According to DFT (PBEsol), BaLiSi [P63/mmc] has an in-plane ρλ product of 13.40 10⁻¹⁶ Ω m², a ρλ along the c-axis of 14.01 10⁻¹⁶ Ω m², a VRH Poisson's ratio of 0.400, an isotropic aggregate VP of 3.266 km/s, a S-wave velocity of the polycrystalline material of 1.335 km/s and a ΘD (elastic) of 149.3 K.
At the HISS level, Ti2Ni [#139] shows a minimum optical phonon frequency ω_min at the Γ point (imaginary modes negative) of 170.2 cm-1.
According to MACE-MPA-0 (machine-learned potential), Hf3TaN4 [#187] has a heat of formation of -1.62 eV/atom.
According to PET-OMat-S (machine-learned potential), LiTaPtZn [F-43m] has a minimum optical phonon frequency ω_min at the Γ point (imaginary modes negative) of 155.3 cm-1, a direction-averaged lattice contribution to the thermal conductivity at 300 K of 12.90 W m-1 K-1 and an orientation-averaged phonon thermal conductivity at 300 K for isotopically pure material of 13.30 W m-1 K-1.
At the HSE06 hybrid DFT level, CdZn5SSe5 [#8] (shear strain of +3.6% between the [001] and [010] directions) shows a calculated min. direct gap of 2.351 eV.
According to MACE-MPA-0 (machine-learned potential), SrBiAsO6 [P312] has a heat of formation of -1.72 eV/atom.
At the r2SCAN meta-GGA level, Rb2CsTcO4 [#82] shows a minimum optical phonon frequency ω_min at the Γ point (imaginary modes negative) of 47.38 cm-1, a direction-averaged optical dielectric constant of 3.125 and a zero-frequency electronic refractive index (directional average) of 1.768.
At the PET-OMat-S (machine-learned potential) level, Cu2SiS3 [#44] (same cell size and shape as Cu2GeS3) shows a minimum optical phonon frequency ω_min at the Γ point (imaginary modes negative) of 74.64 cm-1.
According to HSE06 hybrid DFT, TaMo5 [P2/m] (+2% uniaxial strain along [100], other dimensions held) has a density of states N(E) averaged over approximately EF ± 0.2 eV of 0.395 states/eV per atom, a strain-induced change in total energy of 8.288 meV/atom and a uniaxial normal stress (compression negative) of 8.402 GPa.
At the mBEEF level, PtZn2In [#119] shows a volume of 15.8 Å³/atom.
At the HSE06 hybrid DFT level, In2Al3As3P2 [#160] ((0001)-plane biaxial strain: -0.5%) shows a calculated min. direct gap of 2.212 eV.
At the DFT (PBEsol) level, TiIrGe [#187] shows a volume of 14.7 Å³/atom.
At the DFT (PBEsol) level, α-germanium(II) telluride shows a volume of 26.2 Å³/atom. As measured, GeTe (Fm-3m) has a volume of 27.27 Å³/atom (diffraction).
At the HSE12 level, Cs2SrZn2S4 [#12] shows a calculated band gap of 3.76 eV.
At the DFT-LDA level, PbLa2SnO6 [#146] shows an average electron effective mass of 1.94 mₑ.
At the r2SCAN meta-GGA level, BeGeSb2 [#122] (remark: doubtful: the gap is so narrow that the bands may be inverted) shows an average electron effective mass of 0.27 mₑ.
At the r2SCAN meta-GGA level, HfTi2InB [#123] shows a volume of 17.2 Å³/atom.
At the r2SCAN+D3(BJ)-ATM level, CsYS2O8 [P-3m1] shows a volume of 18.2 Å³/atom.
At the DFT (PBEsol) level, HfNbTiN3 [#149] (remark: without LO-TO splitting) shows a maximum zone-center phonon frequency (no LO-TO splitting) of 593 cm-1.
At the r2SCAN meta-GGA level, KMgSbCl6 [#149] shows a minimum optical phonon frequency ω_min at the Γ point (imaginary modes negative) of 27.98 cm-1, a direction-averaged optical dielectric constant of 2.979, a zero-frequency electronic refractive index (directional average) of 1.726 and a birefringence (ne − no) of -0.148.
At the HISS level, YCu4Ag [#216] shows a calculated band gap of 0.00 eV.
According to r2SCAN meta-GGA, Ca6ZrSe8 [Fm-3m] (-0.75% biaxial strain in the (001) plane) has a volume of 26.9 Å³/atom.
According to DFT (PBEsol), Cs2TlCl3 [#71] ((001)-plane biaxial strain: -1.5%) (remark: without LO-TO splitting) has a maximum zone-center phonon frequency (no LO-TO splitting) of 139 cm-1.
At the WC level, MnGa4 [#229] shows a magnetization M of 0.00 Bohr magnetons per atom.